First-principles data

crystal, symmetry, case, method, remark, volume [Å³ per atom], experimental value
SnSi4Ge5, Imm2, -, GFN1-xTB (tight binding), -, 24, -
cubic Cs2RbBiF6, "Fm-3m, cubic", +1.6% biaxial strain in the (001) plane, PET-OMat-S (machine-learned potential), -, 25, unstrained Cs2RbBiF6 (Fm-3m): volume 22.96 Å³/atom (diffraction)
hexagonal boron nitride, "P-6m2, hexagonal", +3% uniaxial strain along [11-20], GFN1-xTB (tight binding), -, 9, unstrained BN (F-43m): volume 5.91 Å³/atom (diffraction)
monoclinic WSSe, "Cm, monoclinic", +3% uniaxial strain along [010], GFN1-xTB (tight binding), -, 18, -
tetragonal tantalum pentoxide, "I4/mmm, tetragonal", -, DFT-r2SCAN, -, 19, Ta2O5 (Pmmm): volume 12.73 Å³/atom (diffraction)
BaCuHfO4, I4mm, at 8 GPa, DFT (LDA), -, 12, -
HfZrTiN3, Imm2, -1.5% uniaxial strain along [100], SevenNet-l3i5 (machine-learned potential), -, 11, -
hexagonal LaIr3Si2, "P6/mmm, hexagonal", -, DFT-r2SCAN, -, 17, -
trigonal Mo3NbS5Se3, "P3m1, trigonal", -, GFN1-xTB (tight binding), doubtful: it relaxed to a cell whose proportions differ from the given one's by over 8%, 18, -
tetragonal ZrPbS, "P4/nmm, tetragonal", -1.5% biaxial strain in the (001) plane, DFT-PBE, -, 22, -
rhombohedral LiAg7O4, "R-3m, rhombohedral", -, DFT-PBEsol, -, 17, -
ScInSe3, P3m1, -, r²SCAN+D3(BJ), -, 28, -
rutile titanium dioxide, -, +1.5% biaxial strain in the (100) plane, rigid-ion Morse (force field), -, 11, unstrained TiO2 (P42/mnm): volume 10.41 Å³/atom (diffraction)
tetragonal In2PAs, "P-4m2, tetragonal", at 2 GPa, rSCAN, -, 26, -
rhombohedral MgScAlO4, "R3m, rhombohedral", +1.6% uniaxial strain along [11-20], rigid-ion Morse (force field), -, 11, -
T-phase silver niobate, -, +2% biaxial strain in the (001) plane, DFT-PBEsol, -, 12, "unstrained AgNbO3 (Pbcm): volume 12.15 Å³/atom (292 K, diffraction)"